First-principles data

CaC2-type LaC2; B3LYP; lattice constant a 4.009 Å; lattice constant c 6.589 Å [observed: a = 3.934, c = 6.572 Å (diffraction)]
diamond cubic Si (Fd-3m); PBEsol; lattice constant a 5.434 Å [observed: a = 5.43 Å (face-centred cubic)]
Pd2ZrGa (Fm-3m); r2SCAN; lattice constant a 6.419 Å [observed: a = 6.375 Å (polycrystal, powder XRD)]
BaEr2ZnO5 (Pnma); r²SCAN0; lattice constant a 12.168 Å; lattice constant b 5.637 Å; lattice constant c 6.973 Å [observed: a = 7.045, b = 12.298, c = 5.694 Å (orthorhombic green phase (BaY2CuO5 type), (Pbnm setting, x-ray powder Rietveld refinement, on the paper's own axes)]
Sr2AlNbO6 (Fm-3m); PBE; lattice constant a 7.849 Å [observed: a = 7.786 Å (experimental cell edge)]
B27-TiB; r2SCAN; lattice constant a 6.102 Å; lattice constant b 3.048 Å; lattice constant c 4.557 Å [observed: a = 6.12, b = 3.06, c = 4.56 Å (diffraction, on the paper's own axes)]
beta-GaS (P63/mmc); BLYP (remark: it relaxed far from the starting structure); lattice constant a 3.721 Å; lattice constant c 25.273 Å [observed: a = 3.59 Å]
W5B21 (P63/m); r²SCANh; lattice constant a 8.953 Å; lattice constant c 6.329 Å
Rh2TiSn (I4/mmm); revPBE; lattice constant a 4.169 Å; lattice constant c 7.405 Å
A15 Ti3Ir (Pm-3n); rev-vdW-DF2; lattice constant a 4.981 Å [observed: a = 5.008 Å (A15)]
A-type Pr2O3; BEEF-vdW; lattice constant a 3.909 Å; lattice constant c 6.181 Å [observed: a = 3.857, c = 6.012 Å (hexagonal)]
orthorhombic perovskite SrPbO3; r2SCAN; lattice constant a 6.019 Å; lattice constant b 8.361 Å; lattice constant c 5.879 Å [observed: a = 5.954 Å (powder, diffraction, on the paper's own axes)]
Th3P4-type La3Te4; r2SCAN; lattice constant a 9.722 Å [observed: a = 9.628 Å (diffraction)]
AlBr3 (P21/c); PBE0 (remark: it relaxed far from the starting structure); lattice constant a 7.664 Å; lattice constant b 10.330 Å; lattice constant c 9.400 Å; cell angle β 95.86 degrees
AgAsSe2 (R-3m); PBEsol; lattice constant a 3.865 Å; lattice constant c 19.063 Å [observed: a = 3.915, c = 20.376 Å (diffraction)]
cubic Nb3Sn; optB88-vdW; lattice constant a 5.312 Å [observed: a = 5.29 Å]